Simulation summary

Compound & Space group & System & Theory & Result \\
\hline
ordered Mg0.125Zn0.875O & P3m1, trigonal & start: HSE06 & GW (G0W0@HSE06) & calculated energy band gap 3.82 eV \\
LaZnGe & P63/mmc, hexagonal & (0001) surface plane & r2SCAN & surface energy σ 1.30 J/m2 \\
VFeCoGa & F-43m & - & r2SCAN & bulk modulus B 183 GPa \\
Po(NS)(NS2)7(AsF6)8 & Cm, monoclinic & - & rev-vdW-DF2 & average volume per atom 16.2 Å³ per atom \\
Mo2Ni6P3 & Pmmn & (001) surface, no spin & r2SCAN & surface energy σ 1.99 J/m2 \\
La4ON3 & Cmmm, orthorhombic & - & r2SCAN & elastic shear modulus 70 GPa; Young's modulus 180 GPa \\
Lu3SbO7 & Cmcm & - & r²SCAN for the defects, against the other code's G0W0 band edges & p-type pinning energy E_pin(p) − E_VBM(G₀W₀) 1.74 eV; n-type Fermi-level limit below the G₀W₀ conduction band edge 1.26 eV \\
strontium selenite & P21/m, monoclinic & - & an estimate of Ce³⁺'s light (r²SCAN+U ΔSCF and a learned potential's force constants, scaled to measurement) & estimated Ce³⁺ 5d→4f emission energy 3.47 eV \\
LaYO2(O2) & Cm & - & r²SCAN, of the electrons alone, at long wavelengths & optical anisotropy Δn 0.107; optical index n 2.009 \\
NbMo3B4 & Amm2, orthorhombic & - & r2SCAN & elongation of the crystal's equilibrium form 1.03; Wulff shape flatness 1.02; largest {hkl} Wulff area fraction 51 %; mean surface energy of the equilibrium morphology 2.96 J/m2; E_form (5 nm NP) -0.352 eV/atom; Wulff shape sphericity Ψ 0.93 \\
Nb3Be3Ga2 & Cmcm & - & r2SCAN & average volume per atom 13.4 Å³ per atom \\
LuMoO4 & P-1, triclinic & non-spin-polarized & r2SCAN & average volume per atom 12.5 Å³ per atom \\
ZnInAsTe & R3m, rhombohedral & - & HSE06 & calculated energy band gap 0.91 eV \\
Hf6Zr3N & R-3m, rhombohedral & - & r²SCAN+rVV10 & elastic shear modulus 66 GPa; Young's modulus 166 GPa \\
MgMo2O7 & P21/c & Li on Mg's site & the study of a defect (r²SCAN, against HSE06's band edges, with one trapped carrier's self-interaction removed) & E_form (mid-gap Fermi level, growth conditions favoring the defect) 1.30 eV \\
ZrOsP & P-62m, hexagonal & - & r²SCAN+rVV10 & average volume per atom 15.2 Å³ per atom \\